Calculated properties

Co2FeSi (Fm-3m) by DFT (r2SCAN) → maximum magnetic moment on an individual atom 3.10 μB, magnetic polarization J 1.59 T, modulus of the electron spin polarization P(EF) 70 %; vs observed: ordered moment 2.6 μB (L2_1 full Heusler, for Fe, 300 K, XMCD at L2), saturation magnetisation 1.546 T (bulk)
CsCl-type CdLa by DFT (PBE) → maximum magnetic moment on an individual atom 0.10 μB, magnetic polarization J 0.04 T, modulus of the electron spin polarization P(EF) 10 %, energy of the lowest non-ferromagnetic order relative to the ferromagnetic state 0.2 meV per magnetic atom
CoPaSi3 (I4mm) by DFT (r2SCAN) → maximum magnetic moment on an individual atom 0.15 μB, magnetic polarization J 0.03 T, modulus of the electron spin polarization P(EF) 1 %
Er2PbRu2 (Cmmm) by DFT (r2SCAN) (remark: 4f moments left out; the magnetic order is undecided) → maximum magnetic moment on an individual atom 0.31 μB, magnetic polarization J 0.00 T, modulus of the electron spin polarization P(EF) 0.0 %, energy of the lowest non-ferromagnetic order relative to the ferromagnetic state -3 meV per magnetic atom
LuPtTb2 (Pnma) by DFT (r2SCAN) (remark: 4f moments left out; the magnetic order is undecided) → maximum magnetic moment on an individual atom 0.15 μB, magnetic polarization J 0.11 T, modulus of the electron spin polarization P(EF) 21 %
cubic MnO3Pb by r²SCAN+U → maximum magnetic moment on an individual atom 2.87 μB, magnetic polarization J 0.61 T, modulus of the electron spin polarization P(EF) 89 %, energy of the lowest non-ferromagnetic order relative to the ferromagnetic state 12.5 meV per magnetic atom
Ir2NiRh (P4mm) by DFT (r2SCAN) → maximum magnetic moment on an individual atom 0.53 μB, magnetic polarization J 0.14 T, modulus of the electron spin polarization P(EF) 26 %, energy of the lowest non-ferromagnetic order relative to the ferromagnetic state 7.7 meV per magnetic atom
K2NiF4-type CoO4Sr2 by DFT (r2SCAN) → maximum magnetic moment on an individual atom 1.69 μB, magnetic polarization J 0.26 T, modulus of the electron spin polarization P(EF) 66 %, energy of the lowest non-ferromagnetic order relative to the ferromagnetic state 18 meV per magnetic atom
CuLaNi4 (P-6m2) by DFT (r2SCAN) → maximum magnetic moment on an individual atom 0.34 μB, magnetic polarization J 0.14 T, modulus of the electron spin polarization P(EF) 55 %, energy of the lowest non-ferromagnetic order relative to the ferromagnetic state 14 meV per magnetic atom
La2CCl2 (Immm) by r²SCAN+rVV10 → maximum magnetic moment on an individual atom 0.08 μB, magnetic polarization J 0.04 T, modulus of the electron spin polarization P(EF) 6 %, energy of the lowest non-ferromagnetic order relative to the ferromagnetic state 74 meV per magnetic atom
Co2GaAl (Fm-3m) by DFT (r2SCAN) → maximum magnetic moment on an individual atom 0.69 μB, magnetic polarization J 0.00 T, modulus of the electron spin polarization P(EF) 0.0 %, energy of the lowest non-ferromagnetic order relative to the ferromagnetic state -32 meV per magnetic atom
Ca4RhAu15Pb4 (R3m) by DFT (r2SCAN) (remark: the magnetic order is undecided) → maximum magnetic moment on an individual atom 0.23 μB, magnetic polarization J 0.01 T, modulus of the electron spin polarization P(EF) 5 %, energy of the lowest non-ferromagnetic order relative to the ferromagnetic state 3 meV per magnetic atom